First-principles data

* monoclinic AlGa5P6 (Cm), +1% isotropic strain within the (100) plane: DFT-PBE lattice parameter a 6.724 Å, b 11.79 Å, c lattice constant 6.810 Å, density 3.668 g/cm^3, mean distance to the closest neighbouring atom 2.385 Å, shortest P–neighbor distance in the first coordination shell 2.380 Å
* m-HfO2, -2% isotropic strain within the (001) plane: DFT-PBE mean atomic volume 11.4 A^3/atom; vs expt.: unstrained HfO2 (P21/c): volume = 11.53 Å³/atom (diffraction)
* hexagonal K10N3I (P-6m2): revPBE mean atomic volume 39.7 A^3/atom
* trigonal Sb4SeS (P-3m1), lattice parameters set to Bi4SeS values: DFT (LDA) (remark: doubtful) DOS near E_F (about ±0.4 eV) 0.469 states/eV per atom
* Mg2Hg2SeTe3 (Fmm2): PET-OMAD-S (machine-learned potential) K_0 39 GPa
* SnSi2O6 (C2), at 9 GPa: PET-OMat-S (machine-learned potential) mean atomic volume 12.0 A^3/atom
* rhombohedral NaYAsBr (R3m), -2% isotropic strain within the (0001) plane: WC theoretical VBM–CBM gap 1.74 eV
* tetragonal NiCu2Zn (P4/mmm), +1% isotropic strain within the (001) plane: PET-MAD-S 1.6 (machine-learned potential) mean atomic volume 11.6 A^3/atom; vs expt.: unstrained NiCu2Zn (P4/mmm): volume = 12.01 Å³/atom (diffraction)
* orthorhombic TaRuP2 (Pmm2): DFT-PBE ΔH_f -0.61 eV/atom
* B5P3Sb2 (R3m): PET-OMAD-S (machine-learned potential) mean atomic volume 14.0 A^3/atom
* orthorhombic Pb2BiNbO6 (Amm2): DFT-r2SCAN reciprocal of the direction-averaged inverse hole effective mass 0.683 mₑ
* PbSi3Ge4 (Amm2), +6.75% shear strain between [001] and [010]: B3LYP (remark: doubtful: the step to a band edge, which was taken from another method's bands, may not hold here) theoretical VBM–CBM gap 0.00 eV